Within LDA, VMoSiGe (Pmm2) is found to have a D(E) averaged from about 0.2 eV below to about 0.2 eV above E_F of 0.655 states/eV per atom.

BaMgIn3 (I-4m2) (-1% biaxial strain in the (001) plane) was studied in r2SCAN, where its D(E) averaged from about 0.2 eV below to about 0.2 eV above E_F equals 0.294 states/eV per atom, its total energy per atom referenced to zero strain equals 1.464 meV atom⁻¹ and its mean in-plane stress (negative in compression) equals -0.813 GPa.

Within HSE06, YCuPdIn (F-43m) (remark: without LO-TO splitting) is found to have a top zone-centre optical mode of 177 cm^-1.

Within r2SCAN, IrO2 (P42/mnm) (-3% uniaxial strain along [001]) is found to have a phonon-limited in-plane resistivity ρ_ab at 300 K of 7.514 micro-ohm cm, a 300 K lattice-scattering resistivity along c of 14.35 micro-ohm cm, an electron-phonon coupling constant λ of 0.176 and an electron mean free path (EMFP) at 300 K of 14.51 nm. In experiments on unstrained IrO2 (rutile, P42/mnm), the resistivity is 28 μΩ cm (single crystal, in the basal plane, 300 K, resistivity) and the resistivity is 49 μΩ cm (single crystal, along c, 300 K, resistivity).

Within r2SCAN, NiIn2 (Fm-3m) (-1% biaxial strain in the (001) plane) is found to have a D_calc of 8.271 g/cm^3, a ⟨d_NN⟩ of 2.659 Å, a shortest bond length from Ni to its first coordination sphere of 2.659 Å, a distance from nickel to the furthest atom in its first coordination sphere of 2.659 Å and an out-of-plane strain normal to (001) of 0.828 %.

Within SevenNet-l3i5 (machine-learned potential), 15R-SiC is found to have an average volume per atom of 10.5 Å^3/atom. When SiC (P3m1) is measured, the volume is 10.34 Å³/atom (diffraction).

Within r2SCAN, Y2InTaO7 (Ama2) (remark: without LO-TO splitting) is found to have a top zone-centre optical mode of 906 cm^-1.

Within r2SCAN, ZnCd3SSe2Te (Amm2) is found to have a heat of formation of -0.67 eV/atom.

InGa2AlSb4 (I-4) was studied in PBEsol, where its average volume per atom equals 30.1 Å^3/atom.

skippenite (Bi2Se2Te) (R-3m) (+1.2% shear strain between [1-100] and [11-20]) was studied in GFN1-xTB (tight binding), where its lowest Γ-point phonon frequency excluding acoustic modes (imaginary reported as negative) equals 50.84 cm^-1.

Sc3In3Al2N8 (P2/m) was studied in PBEsol, where its orientationally averaged electronic relative permittivity ε_r,∞ equals 8.486 and its static refractive index n(0) averaged over directions equals 2.913.

PbCdSn2Se4 (C2/m) (-1.5% biaxial strain in the (010) plane) was studied in r2SCAN, where its total energy per atom referenced to zero strain equals 3.364 meV atom⁻¹ and its mean in-plane stress (negative in compression) equals -1.377 GPa.